formula & space group & system & theory & remark & ω$_{max}$(Γ) [cm⁻¹] & experiment \\
\hline
monoclinic C$_{10}$H$_{4}$Br$_{4}$N$_{2}$ & Cc & at 4 GPa & HSE06+D3(BJ) & without LO-TO splitting & 3275 & - \\
rhombohedral Ga$_{2}$SeS & R3m & +2% biaxial strain in the (0001) plane & LDA & without LO-TO splitting & 333 & unstrained GaSe0.5S0.5 (alloy, layered hexagonal, P63/mmc): highest zone-centre phonon 340 cm⁻¹ (Raman spectroscopy) \\
rhombohedral MnRh$_{2}$Al$_{4}$ & R$\bar{3}$m & - & PET-OMat-S (machine-learned potential) & without LO-TO splitting & 350 & - \\
FeGa & Pm-3m & - & PET-OMat-S (machine-learned potential) & without LO-TO splitting & 251 & - \\